DFT results

Formula & Symmetry & System & Functional & Remark & Result & experiment \\
\hline
Ga2AlSb3 & P63mc & - & PET-OMat-S (machine-learned potential) & - & mean phonon thermal conductivity κph at a temperature of 300 K 19.57 W/mK; κph(300 K) perpendicular to the c axis 20.50 W/mK; lattice thermal conductivity κL along c at 300 K 17.71 W/mK; average lattice thermal conductivity of the isotopically pure crystal at 300 K 19.87 W/mK & - \\
MnRh2Ga & Fm-3m & -1.5% uniaxial strain along [001] & DFT-PBEsol & - & average volume per atom 13.2 Å3/atom & - \\
CuPt-ordered GaP0.5As0.5 & - & biaxially strained by +1% in the (0001) plane & DFT-r2SCAN & - & lattice parameter along the a axis 3.968 Å; lattice constant c 19.18 Å; ρ 4.674 g/cc; mean NN distance 2.393 Å; d_min(As–first shell) 2.439 Å; maximum first-shell bond length around arsenic 2.453 Å & - \\
GaPtMo6 & Pm-3 & - & PBEsol+DMFT & - & largest long-lived d-shell local moment in the paramagnetic state 0.000 μB; largest instantaneous d-shell moment m_inst 1.768 μB; mass enhancement m*/m 1.100 & - \\
AlZnMgBa2 & Cm & - & SOGGA & - & DOS near EF (about ±0.4 eV) 0.750 states/eV per atom; mixing energy relative to Ba2Zn2Al and Ba2Mg2Al in the Immm structure 10.79 meV/atom & - \\
CdBeSe2 & P-4m2 & - & DFT-PBEsol & - & lowest ω_opt(Γ) (< 0 if imaginary) 75.05 cm-1; mean electronic dielectric constant ε∞ 7.010; direction-averaged n(0) 2.648; birefringence n∥ − n⊥ relative to the optic axis 0.063 & - \\
SnBa3N & Pm-3m & - & DFT-PBEsol & - & B0 37 GPa & - \\
Al2NiPtCo2 & P4mm & - & HSEsol & doubtful: the cell isn't fully relaxed & magnetization M 0.41 μB/atom & - \\
thallium bismuth disulfide & R-3m & - & DFT (LDA) & - & average volume per atom 25.3 Å3/atom & volume = 26.59 Å³/atom (295 K, diffraction) \\
Ti3Zr3Ge2Sb & P-62m & - & MACE-MPA-0 (machine-learned potential) & - & lowest ω_opt(Γ) (< 0 if imaginary) 105.2 cm-1 & - \\
InCuNiZr & F-43m & - & DFT (LDA) & - & average volume per atom 15.0 Å3/atom & - \\
AuSrSi & P-6m2 & - & DFT-r2SCAN & - & lattice parameter along the a axis 4.283 Å; lattice constant c 4.634 Å; ρ 7.053 g/cc; mean NN distance 2.778 Å & - \\